First-principles data

Within PBEsol, Rb$_2$MnTe$_2$ (Ibam) (external pressure of 2 GPa) is found to have a net magnetic moment μ of 1.0 μB/atom.
A two-dimensional (2D) nanosheet of GeSe was studied in PBE, where its E$_{vac}$ − E$_{VBM}$ equals 4.5 eV.
Within PBE, Nb3MoRu5Co3 (Pmm2) is found to have a formation enthalpy of -0.1 eV atom⁻¹.
Within r2SCAN, pyrochlore La$_2$Zr$_2$O$_7$ is found to have an average volume per atom of 14 Å³ per atom. In the lab, La2Zr2O7 (Fd-3m) shows a volume of 14.26 Å³/atom (diffraction).
Within PBE, rock-salt InP (Fm-3m) is found to have an electronic density of states near the Fermi level (within about 0.2 eV) of 0.521 states/eV per atom and an average band velocity magnitude at E$_F$ of 7.295 10⁵ m/s.
BeCdSi$_2$P$_4$ (I$\bar{4}$) was studied in PBEsol, where its calculated minimum vertical band gap equals 1.323 eV.
A two-dimensional (2D) nanosheet of WSe$_2$ (+2% equibiaxial in-plane strain) was studied in Stillinger-Weber (force field), where its strain energy equals 11.64 meV/atom and its mean normal membrane stress (tension positive) equals 2.872 N/m.
InGa$_2$AlO$_6$ (Cm) was studied in WC (remark: doubtful: it includes the strain energy of another functional's geometry), where its formation enthalpy equals -2.0 eV atom⁻¹.
CdMg$_3$S$_3$Te (P3m1) (+2% (0001) biaxial strain, out-of-plane dimension fixed) was studied in r2SCAN, where its mean distance to the closest neighbouring atom equals 2.533 Å, its shortest S–X distance (X in the first shell) equals 2.464 Å and its distance from S to its farthest first-shell neighbor equals 2.590 Å.
Al2PSb (P3m1) was studied in optB88-vdW, where its average volume per atom equals 25 Å³ per atom.
GaAlO$_3$ (R$\bar{3}$) was studied in HSE06@PBE, where its calculated band gap equals 5.9 eV. Experimentally, GaAlO3 (alloy, R-3c) has a band gap of 6.45 eV (film, XPS energy-loss onset).
Within PBEsol, Fe$_7$Co (Im$\bar{3}$m) ((001)-plane biaxial strain: +2%) is found to have an electronic density of states near the Fermi level (within about 0.2 eV) of 0.819 states/eV per atom, a DOS spin polarization near E$_F$ of 27.55 %, a largest local spin magnetic moment μ$_{spin}$ of 2.371 Bohr magnetons, a strain energy of 7.974 meV/atom and an average of the two in-plane principal stresses (tension taken as positive) of 5.864 GPa.
Within PBEsol, PdNiGeSi (P4mm) is found to have a wavenumber of the lowest-lying optical phonon at the Brillouin zone centre (negative if imaginary) of 109.3 cm^-1.
Ba$_2$YNbO$_6$ (Fm$\bar{3}$m) ((110)-plane biaxial strain: +1.5%) was studied in PBE, where its mass per unit volume equals 5.857 g/cm^3, its mean distance to the closest neighbouring atom equals 2.231 Å, its shortest Ba–X distance (X in the first shell) equals 2.975 Å, its distance from Ba to its farthest first-shell neighbor equals 3.066 Å and its out-of-plane strain normal to (110) equals -1.107 %. Experiment gives unstrained Ba2YNbO6 (Fm-3m) a density of 6.11 g/cm³.
Within r2SCAN, GeSiO$_4$ (Cmmm) (-2.4% axial strain in the [100] direction) is found to have an average volume per atom of 8 Å³ per atom.
Within EAM (force field), Ti$_2$MoCo (P4/mmm) is found to have a bulk modulus B of 142 GPa.